First-principles data

Compound	Space group	System	Theory	Result	observed
RhDySi(201) slab	Pnma, no. 62	-	DFT (r2SCAN)	surface energy per unit area 1.55 J/m2	-
Sc3Tl	Pm-3m	-	DFT (r2SCAN)	bulk modulus B_0 66 GPa	-
NiHf₂Si₂	C2/m, no. 12	-	DFT (r2SCAN)	cell volume per atom 15.5 Å3/atom	-
VS₂Cl₂	P-1, no. 2	-	r2SCAN+D4	bulk modulus B_0 25 GPa	-
Au₃Mg₅	I4/mcm, no. 140	neutral magnesium monovacancy	DFT (r2SCAN)	ΔM_tot per vacancy 0.00 μB	-
B20 AlPt	-	-	DFT (r2SCAN)	E_form -1.11 eV/atom	formation enthalpy -199.9 kJ/mol (quoted from the de Boer and Pretorius compilations)
AgLaTe₂	P2/m, no. 10	-	G0W0 with spin-orbit coupling	calculated bandgap energy 1.31 eV	-
ZnMgRb₂F₆	Fm-3m, no. 225	-	DFT (r2SCAN)	bulk modulus B_0 80 GPa	-